rock-salt barium monosulfide (Fm-3m, #225), +1% biaxial strain in the (001) plane by PBE+D3 (remark: doubtful) -> electron effective mass m* 0.40 m_e
Pt (platinum), -3% biaxial strain in the (001) plane by PBE -> D(E) averaged from about 0.2 eV below to about 0.2 eV above EF 1.808 states/eV per atom, mean Fermi speed 4.110 10⁵ m/s, ħω_p (directional average) 8.731 eV, free-carrier plasma energy in the ab plane 8.832 eV, intraband plasma frequency ωp (E ∥ c) 8.526 eV, directionally averaged resistivity–mean free path product 3.622 10⁻¹⁶ Ω m² [experiment: unstrained Pt (Fm-3m): plasma energy = 5.15 eV (Drude fit by eye to infrared optical constants), plasma energy = 6.6 eV (300 K, infrared Drude fit)]
δ′-NbN (P63/mmc), -2% biaxial strain in the (0001) plane by PBEsol -> (0001) out-of-plane strain 1.084 %
2H-SiC (P63mc), at 5 GPa by PBE0 -> calculated Eg (direct) 5.911 eV [experiment: SiC (cubic, F-43m) at ambient pressure: smallest direct gap = 6.0 eV (300 K)]
rock-salt strontium monoxide (Fm-3m, #225) by PBE+D3(BJ) -> mean atomic volume 17 Å³ per atom [experiment: volume = 17.18 Å³/atom (diffraction)]
ordered Sc0.5In0.5N (P-4m2, #115), -0.5% biaxial strain in the (001) plane by rSCAN -> harmonic mean of the directional hole effective masses 1.101 m_e, elastic strain energy 0.275 meV/atom, half-trace of the in-plane stress tensor (compression negative) -0.761 GPa
TaWAl6 (Cmmm) by PW91 -> mean atomic volume 16 Å³ per atom
BN (F-43m), +1% biaxial strain in the (111) plane by PBEsol -> mean atomic volume 6 Å³ per atom [experiment: unstrained BN (F-43m): volume = 5.91 Å³/atom (diffraction)]
ZnTe (zinc telluride), -3.6% biaxial strain in the (001) plane by PBEsol -> incompressibility 60 GPa [experiment: unstrained ZnTe (F-43m): bulk modulus = 51 GPa]
BaB6 (barium boride) (Pm-3m, #221) by PBEsol -> polycrystalline longitudinal elastic wave velocity vl 8.698 km/s, speed of sound (shear waves, polycrystal) 5.542 km/s, Debye temperature from elastic constants 817.1 K [experiment: Debye temperature = 824 K]
TiSiC2 (P3m1), +2.25% uniaxial strain along [11-20], other dimensions held by r2SCAN (remark: doubtful: the k-points may have missed a band edge, or a crossing of bands) -> electron effective mass m* 0.32 m_e
LiTiSe2 (P-3m1, #164), on the lattice of LiTiS2 by PBEsol (remark: doubtful) -> phonon contribution to the basal-plane electrical resistivity at 300 K 51.09 micro-ohm cm, phonon-induced electrical resistivity in the c direction at 300 K 80.10 micro-ohm cm, electron-phonon coupling strength λ 0.654, electron mean free path (EMFP) at 300 K 2.763 nm
InAl2PAs2 (P3m1, #156), -2.25% uniaxial strain along [1-100] by PBEsol -> mean atomic volume 23 Å³ per atom
CdBeSSe (P3m1, #156) by PBEsol (remark: without LO-TO splitting) -> top zone-centre optical mode 572 cm^-1
AgIr (P4/mmm) by PBEsol (remark: doubtful: the cell and its end members may not have kept one structure) -> enthalpy of mixing ΔH_mix with respect to pure Fm-3m iridium and Fm-3m silver 575.0 meV/atom
BaSi (barium monosilicide) (Cmcm, #63) by r2SCAN (remark: doubtful) -> mean Fermi speed 2.821 10⁵ m/s